{"compound": "Al₄PAsSb₂", "space_group": "R3m", "method": "DFT-PBE", "average volume per atom [Å3/atom]": 26.1}
{"compound": "SnTi₂PbO₆", "space_group": "P4/mmm", "system": "at 3 gigapascals", "method": "DFT-PBE", "average volume per atom [Å3/atom]": 12.1}
{"compound": "HfNb3S8", "space_group": "P4/mmm", "system": "at 5 GPa", "method": "DFT-PBEsol", "average volume per atom [Å3/atom]": 17.5}
{"compound": "MnP-type NiSi", "system": "at 1.5 gigapascals", "observed": "NiSi (Pnma) at ambient pressure: volume 12.09 Å³/atom (diffraction)", "method": "PET-OMAD-S (machine-learned potential)", "average volume per atom [Å3/atom]": 11.7}
{"compound": "Zr₆BSn₂", "space_group": "P6̄2m", "method": "DFT-PBE", "average volume per atom [Å3/atom]": 20.9}
{"compound": "InY₂", "space_group": "P6₃/mmc", "observed": "volume 28.26 Å³/atom (diffraction)", "method": "DFT-PBEsol", "average volume per atom [Å3/atom]": 27.1}
{"compound": "Ti₃SrBa₂O₉", "space_group": "P4mm", "system": "+2.4% isotropic strain within the (001) plane", "method": "PET-OMAD-S (machine-learned potential)", "average volume per atom [Å3/atom]": 12.7}
{"compound": "InSc₃N₄", "space_group": "Pm3̄m", "system": "at 15 gigapascals", "method": "DFT-r2SCAN", "average volume per atom [Å3/atom]": 11.0}
{"compound": "SnSi₄C₃Ge₂", "space_group": "R3m", "system": "at 6 gigapascals", "method": "PET-MAD-S 1.6 (machine-learned potential)", "average volume per atom [Å3/atom]": 14.7}
{"compound": "HfSi₅N₈", "space_group": "I4̄", "method": "DFT-PBEsol", "average volume per atom [Å3/atom]": 10.5}
{"compound": "GeO", "space_group": "P4/nmm", "method": "DFT (LDA)", "average volume per atom [Å3/atom]": 13.0}
{"compound": "NbO2", "space_group": "R-3m", "observed": "NbO2 (I41/a): volume 11.71 Å³/atom (diffraction)", "method": "PBE+D3(BJ)", "average volume per atom [Å3/atom]": 11.8}
{"compound": "O3-CoNaO₂", "space_group": "R3̄m", "system": "at 15 gigapascals", "method": "SCAN", "average volume per atom [Å3/atom]": 8.6}
{"compound": "ZnSnO3", "space_group": "R32", "system": "at 15 GPa", "method": "rigid-ion Morse (force field)", "average volume per atom [Å3/atom]": 10.3}
{"compound": "SiGe₅N₈", "space_group": "Pm", "system": "uniaxial [001] strain of -0.75%", "method": "DFT-r2SCAN", "average volume per atom [Å3/atom]": 12.0}
{"compound": "alpha-GaN", "system": "+1.2% isotropic strain within the (112̄0) plane", "observed": "unstrained GaN (P63mc): volume 11.52 Å³/atom (diffraction)", "method": "DFT-PBEsol", "average volume per atom [Å3/atom]": 11.6}